Calculated properties

- Ti2Ni2InSb [I-42d]: r2SCAN volume 17 Å³ per atom
- BaCu2O2 [I41/amd]: r2SCAN volume 16 Å³ per atom; vs lab value: volume 16.48 Å³/atom (diffraction)
- Al6P2As3Sb [P-4m2]: r2SCAN volume 23 Å³ per atom
- Ti4SbN2S [P-6m2]: r2SCAN volume 13 Å³ per atom
- XA-type Ti2CoAl: WC volume 14 Å³ per atom
- InGa3P3As [R3m], (0001) in-plane biaxial strain of -0.5%: rVV10 volume 23 Å³ per atom
- KTl2NbSe4 [I-42m]: PBEsol volume 30 Å³ per atom
- CuSiS3 [C2/m]: rVV10 volume 20 Å³ per atom
- CuGa3Sb2Te2 [P-4m2]: PET-OMAD-S (machine-learned potential) volume 28 Å³ per atom
- CSbO3 [R-3m]: MACE-MPA-0+D3(BJ) (machine-learned potential) volume 14 Å³ per atom
- Nb2Se5 [C2/c]: PET-OMat-S (machine-learned potential) volume 25 Å³ per atom
- Nb3VAu2 [P1]: PBEsol volume 17 Å³ per atom
- SrZnGa2O5 [C2]: PBEsol volume 13 Å³ per atom
- Cu3AsSe4 [P-43m], 0.5 GPa: PET-OMat-S (machine-learned potential) volume 22 Å³ per atom
- ScHf3C2S2 [P3m1]: HSE12s volume 15 Å³ per atom
- GaTiO [P4/nmm]: MACE-MPA-0 (machine-learned potential) volume 13 Å³ per atom
- HfZr2S2Se4 [P3m1], at 6 GPa: MACE-MPA-0+D3(BJ) (machine-learned potential) volume 21 Å³ per atom
- TlO3Cl [R3m]: r2SCAN volume 17 Å³ per atom
- Hf2SnS3Se3 [P3m1], (0001) in-plane biaxial strain of -3%: r2SCAN+D3(BJ) volume 23 Å³ per atom
- palladium ditelluride [Pnnm]: HSE06 (remark: doubtful: it relaxed to a cell whose proportions differ from the given one's by over 8%) volume 26 Å³ per atom; vs lab value: PdTe2 (P-3m1): volume 23.90 Å³/atom (113 K, diffraction)
- Mg2HgZn2Te5 [R3m], at 0.5 GPa: PBEsol volume 31 Å³ per atom
- BeHg3S2Te2 [R3m]: r2SCAN volume 27 Å³ per atom
- Ba2AgP [R-3m]: PET-MAD-S 1.6 (machine-learned potential) volume 38 Å³ per atom
- Ta4N3 [I4/mmm]: r2SCAN+SOC volume 12 Å³ per atom